DFT results

Compound, Space group, Case, experiment, Method, Remark, Result
A15 V₃Au, -, +1.6% biaxial strain in the (110) plane, -, BLYP, -, N(E) within ~0.2 eV of E_F 1.883 states/eV per atom; E_strained − E_unstrained 4.895 meV/atom; average in-plane stress (tensile positive) 3.286 GPa
Ca-Ag-Ga compound Ca₂AgGa, No. 123, -, -, HSEsol, doubtful, mean Fermi velocity ⟨v_F⟩ 6.333 10⁵ m/s
TaNbPd2, P4/mmm, -, -, TPSS, -, N(E) within ~0.2 eV of E_F 0.784 states/eV per atom
SrBePH, No. 156, on the lattice of CaBePH, -, hybrid DFT (HSE06), without LO-TO splitting, highest optical phonon frequency at Γ 1528 cm-1
ZnIn₂GeO₆, No. 164, on the lattice of ZnGa2GeO6, -, rVV10, -, calculated energy gap 0.00 eV
magnesium zinc selenide (MgZn₃Se₄), No. 6, -, -, PBEsol+D3(BJ), -, transverse wave speed c_T in a polycrystalline solid 2.031 km s⁻¹; Debye temperature from elastic constants 238.7 K
YAlWO6, P312, -, -, DFT (LDA), doubtful: it includes the strain energy of another functional's geometry, E_form -3.21 eV atom⁻¹
L12 YAl₃, -, -, -, vdW-DF-cx, -, atomic volume 19.0 Å3/atom
cinnabar (HgS), No. 154, +1.5% uniaxial strain along [0001], unstrained HgS (P3221): volume = 23.55 Å³/atom (diffraction), PET-OMAD-S+D3(BJ) (machine-learned potential), -, atomic volume 21.6 Å3/atom
Ta-Ni compound Ta₃Ni, No. 123, -, -, MACE-MPA-0 (machine-learned potential), -, atomic volume 16.4 Å3/atom
Li₂Sr₂PBi, No. 187, -, -, DD-r2SCANH, -, calculated minimum direct energy gap 1.764 eV
indium gallium arsenide (InGa₅As₆), No. 156, on the lattice of InGa5P6, -, hybrid DFT (HSE06), -, calculated energy gap 1.25 eV
Ti-Pb compound Ti₃Pb, No. 194, -, -, DFT-PBEsol, -, calculated energy gap 0.00 eV
Ba2Pd2TeSe, C2/m, -, -, DFT (r2SCAN), -, E_form -1.39 eV atom⁻¹
cobalt zinc silicide (CoZnSi), No. 11, on the lattice of CoAlSi, -, DFT-PBEsol, -, resistivity ρ at 300 K 18.8 micro-ohm cm
chromium iron boride (CrFeB₂), No. 38, -, -, SCAN, -, net magnetic moment μ 0.70 Bohr magnetons per atom
Mn-Au compound MnAu₅, No. 189, +4.5% shear strain between [0001] and [1-100], -, DFT-PBEsol, without LO-TO splitting, highest optical phonon frequency at Γ 176 cm-1
KN3, R-3m, -, -, DFT (r2SCAN), -, frequency of the lowest Γ-point optical mode (negative values denote imaginary frequencies) 125.4 cm-1
Al-Hf-Ti compound AlHf₂Ti, No. 123, -, -, DFT-PBEsol, -, bulk modulus B 115 GPa
BaSrBi₂B₂S₈, No. 8, -, -, DFT (r2SCAN), doubtful, electron band mass 0.57 m₀
SrGeBr6, Fm-3m, -, -, DFT (LDA), doubtful: the gap is so narrow that the bands may be crossed or inverted, calculated minimum direct energy gap 0.077 eV
Al₂Sn₂Se₃S, No. 42, -3% uniaxial strain along [010], -, DFT (r2SCAN), -, longest center-to-vertex distance in the Se coordination polyhedron 2.428 Å; average lateral strain 0.925 %
LiAgSO₄, No. 82, -, -, hybrid DFT (HSE06), -, atomic volume 14.1 Å3/atom
CsCl-type CoGa, -, +2% uniaxial strain along [001], unstrained CoGa (Pm-3m): volume = 11.92 Å³/atom (diffraction), PET-OMAD-S (machine-learned potential), -, atomic volume 11.5 Å3/atom